Computed values

SrLaZnIn [F-43m]
functional: DFT-r2SCAN
electron-phonon coupling constant λ: 0.425
electronic mean free path at T = 300 K: 7.095 nm

SbVZr [I4/mmm, #139]
functional: HSE12s
mean atomic volume: 19.1 Å³/atom

K<sub>6</sub>O<sub>2</sub>Te [P-31m, #162]
functional: MVS
calculated band gap E<sub>g</sub>: 1.57 eV

IrRh4Al5 [P4/m]
functional: DFT (LDA)
calculated band gap E<sub>g</sub>: 0.00 eV

Ba<sub>2</sub>CdMgSe<sub>6</sub>Zn<sub>2</sub> [C2/m, #12], -1.6% biaxial strain in the (010) plane
functional: mBJ
calculated min. direct gap: 2.797 eV

Al<sub>2</sub>As<sub>3</sub>In<sub>3</sub>P<sub>2</sub> [R3m, #160]
functional: DFT-PBEsol
mean atomic volume: 24.9 Å³/atom

A15 iron
functional: MS-B86bl
mean atomic volume: 11.8 Å³/atom
experimental value: Fe (Im-3m): volume 11.73 Å³/atom (diffraction)

FeMn<sub>2</sub>Si [F-43m, #216]
functional: DFT-PBEsol
remark: not the ground state; doubtful
magnetic moment: 0.51 μB/atom

HfRu2Cd [P4/mmm]
functional: DFT-PBEsol
electronic density of states near the Fermi level (within about 0.2 eV): 1.050 states/eV per atom
mean Fermi velocity ⟨v<sub>F</sub>⟩: 2.949 10⁵ m/s
DOS spin polarization near E<sub>F</sub>: -20.38 %
G<sub>VRH</sub>: 79.40 GPa
aggregate Young's modulus Y (VRH): 209.9 GPa
second-order elastic constant C<sub>11</sub>: 311.6 GPa

CuLuSi [P6<sub>3</sub>mc, #186]
functional: DFT-PBEsol
electronic density of states near the Fermi level (within about 0.2 eV): 0.194 states/eV per atom
G<sub>VRH</sub>: 73.69 GPa
aggregate Young's modulus Y (VRH): 181.0 GPa
second-order elastic constant C<sub>11</sub>: 234.0 GPa
second-order elastic constant C<sub>12</sub>: 73.42 GPa
second-order elastic constant C<sub>13</sub>: 75.52 GPa

Cl<sub>6</sub>LiRbSn [P312, #149], +1.6% biaxial strain in the (0001) plane, other dimensions held
functional: DFT-HSE06
minimum optical phonon frequency ω<sub>min</sub> at the Γ point (imaginary modes negative): 43.79 cm⁻¹

PS<sub>3</sub>Sn [R-3, #148], -1% uniaxial strain along [11-20]
functional: rVV10
strain-induced change in total energy: 0.057 meV atom⁻¹
uniaxial stress (tension positive): -0.076 GPa

AlGaLu<sub>6</sub>N<sub>2</sub> [Fm-3m, #225]
functional: DFT-r2SCAN
remark: without LO-TO splitting
maximum zone-center phonon frequency (no LO-TO splitting): 473 cm⁻¹

BaF<sub>6</sub>W [Fm-3m, #225]
functional: vdW-DF3-opt1
mean atomic volume: 23.5 Å³/atom

Se<sub>8</sub>Te<sub>3</sub>W [R-3m, #166], at 1 GPa
functional: DFT (LDA)
remark: doubtful
electronic density of states near the Fermi level (within about 0.4 eV): 0.382 states/eV per atom

BaNi<sub>2</sub>O<sub>7</sub>Sn<sub>2</sub> [I4/mmm, #139]
functional: DFT-HSE06
remark: not the ground state
magnetic moment: 0.33 μB/atom